HSE06 gives Ru4Ge3Si (R3) (-2% biaxial strain in the (11-20) plane) (remark: doubtful: the step to a band edge, which was taken from another method's bands, may not hold here) a computed minimum vertical band gap of 0.543 eV.

rSCAN gives CoCs3Br5 (#140) (alternating spin-up and spin-down (101) planes) a computed minimum vertical band gap of 1.972 eV.

PBE predicts that In8P5As3 (#6) (uniaxial strain ε = +0.8% along [100]) (remark: doubtful: the gap is so narrow that the bands may be crossed or inverted) has a computed minimum vertical band gap of 0.018 eV.

LDA gives Na3Cl2I (#187) a computed minimum vertical band gap of 2.275 eV.

r²SCAN+rVV10 predicts that MoWSe2S2 (#156) has a computed minimum vertical band gap of 1.552 eV. When MoWSe2S2 (alloy, P63/mmc) is measured, the optical gap is 1.74 eV (nanostructure, UV-Vis absorbance).

HSE06@PBE gives TaAlSr2O6 (#123) (using the Ba2AlTaO6 cell parameters) a computed minimum vertical band gap of 3.668 eV.

PBEsol gives GeSiO4 (#4) (using the SnSiO4 cell parameters) (remark: doubtful) a computed minimum vertical band gap of 4.186 eV.

LDA gives SbBN2 (#146) a computed minimum vertical band gap of 2.343 eV.

GW (G0W0@PBE) gives hexagonal Li3P (ε_biax = -0.5% in the (11-20) plane) a computed minimum vertical band gap of 2.959 eV.

LDA predicts that w-AlN has a computed minimum vertical band gap of 4.416 eV. Experimentally, it has a band gap of 6.2 eV (2H, 300 K).

SCAN gives ZrSiGeO6 (#3) a computed minimum vertical band gap of 5.067 eV.

GW (G0W0@PBEsol) gives B1 LiCl a computed minimum vertical band gap of 9.063 eV. In experiments on it, the band gap is 9.4 eV (NaCl structure).

PBEsol gives SnHf2GeO8 (#71) a computed minimum vertical band gap of 1.978 eV.

r2SCAN predicts that matlockite-type SrFCl (P4/nmm) has a computed minimum vertical band gap of 6.558 eV.

r²SCAN+D4 predicts that BiLi5O (#216) has a computed minimum vertical band gap of 0.517 eV.

HSE06 gives zinc-blende CuCl (#216) (uniaxial strain ε = +1% along [001]) a computed minimum vertical band gap of 2.439 eV. When unstrained CuCl (F-43m) is measured, the band gap is 3.4 eV (0 K).

HSE06 predicts that a sheet of TiS2 (on the lattice of TiSe2) has a computed minimum vertical band gap of 1.347 eV.

LDA predicts that BN (#187) has a computed minimum vertical band gap of 4.265 eV. As measured, BN (hexagonal (h-BN), P63/mmc) has a smallest direct gap of 6.45 eV (film, doped, 300 K, photocurrent excitation spectroscopy).

PBE predicts that AlLaSc2O6 (#146) has a computed minimum vertical band gap of 4.301 eV.

PW91 predicts that stishovite (SiO2) (P42/mnm) (+0.75% shear strain between [110] and [001]) has a computed minimum vertical band gap of 5.401 eV. As measured, unstrained SiO2 (P42/mnm) has an optical gap of 8.75 eV (single crystal, 290 K, optical absorption threshold).

PBEsol+D3(BJ) gives AlGa7N8 (#156) ((0001) in-plane biaxial strain of +2%, no out-of-plane cell relaxation) a computed minimum vertical band gap of 1.919 eV.

HSE06 gives Cd4Mg2S3Se3 (P3m1) a computed minimum vertical band gap of 2.195 eV.

AM05 predicts that NaCl-type BaSe has a computed minimum vertical band gap of 2.145 eV. Experiment gives BaSe (Fm-3m) a smallest direct gap of 3.66 eV (NaCl type, single crystal, 2 K, direct gap at X point).

PBEsol predicts that AlInPAs (#25) ((001) in-plane biaxial strain of +1.5%, no out-of-plane cell relaxation) has a computed minimum vertical band gap of 0.875 eV.

r2SCAN predicts that Ga5P2As2Sb (#44) has a computed minimum vertical band gap of 0.843 eV.

HSE03 gives Zn2NaKF6 (#225) (under 9 GPa) a computed minimum vertical band gap of 5.688 eV.

PBE+D3 predicts that BaCO3 (#194) has a computed minimum vertical band gap of 4.334 eV.

PBEsol gives zinc-blende GaAs (#216) a computed minimum vertical band gap of 0.189 eV. When it is measured, the band gap is 1.4 eV (zincblende).

PW91 gives AlBi2ScO6 (#146) a computed minimum vertical band gap of 2.825 eV.

HSE06@PBE gives MgSnO2 (#99) a computed minimum vertical band gap of 2.787 eV.

B3LYP predicts that MoSeTe (#160) ([1-100]–[11-20] shear strain: +6.75%) has a computed minimum vertical band gap of 2.278 eV.

PBEsol gives TiHfPb2O6 (#123) (under 3 GPa) a computed minimum vertical band gap of 1.601 eV.